Computed values

MACE-MPA-0 (machine-learned potential) run on V2AlC MAX phase finished: cell volume per atom = 12 Å³/atom
DFT-PBEsol run on Pt2Mo-type VNi2 in Immm, -0.5% biaxial strain in the (100) plane finished: cell volume per atom = 11 Å³/atom; vs lab value: unstrained VNi2 (Immm): volume = 11.57 Å³/atom (diffraction)
DFT-PBE run on Pb3HgS2Se2 in Cm finished: cell volume per atom = 34 Å³/atom
PET-OMAD-S (machine-learned potential) run on ordered Ga0.5Al0.5Sb in R3m, (0001) plane strained biaxially by +2.4% finished: cell volume per atom = 30 Å³/atom
DFT-PBE run on CuInSSe in R3m, uniaxial strain ∥ [11-20]: +1% finished: cell volume per atom = 24 Å³/atom
PBE+D3(BJ) run on CuO (copper oxide) in P63/mmc, at 1.5 gigapascals finished: cell volume per atom = 12 Å³/atom; vs lab value: CuO (C2/c) at ambient pressure: volume = 10.11 Å³/atom (diffraction)
MACE-MPA-0 (machine-learned potential) run on TiCo3O6 in R3 finished: cell volume per atom = 10 Å³/atom
PET-OMat-S (machine-learned potential) run on intermetallic W3Mo4 in R-3m finished: cell volume per atom = 16 Å³/atom
SevenNet-l3i5 (machine-learned potential) run on MgCo6Si4Ge2 in P3m1, (0001) plane strained biaxially by +2% finished: cell volume per atom = 13 Å³/atom
MACE-MPA-0 (machine-learned potential) run on ScTaO4 (scandium tantalum oxide) in Cmmm finished: cell volume per atom = 12 Å³/atom
DFT (LDA) run on ordered InP0.5As0.5 in P-4m2, (001) plane strained biaxially by -1% finished: cell volume per atom = 26 Å³/atom
DFT-PBEsol run on cubic SrSnO3 in Pm-3m finished: cell volume per atom = 13 Å³/atom; vs lab value: SrSnO3 (Pnma): volume = 13.07 Å³/atom (diffraction)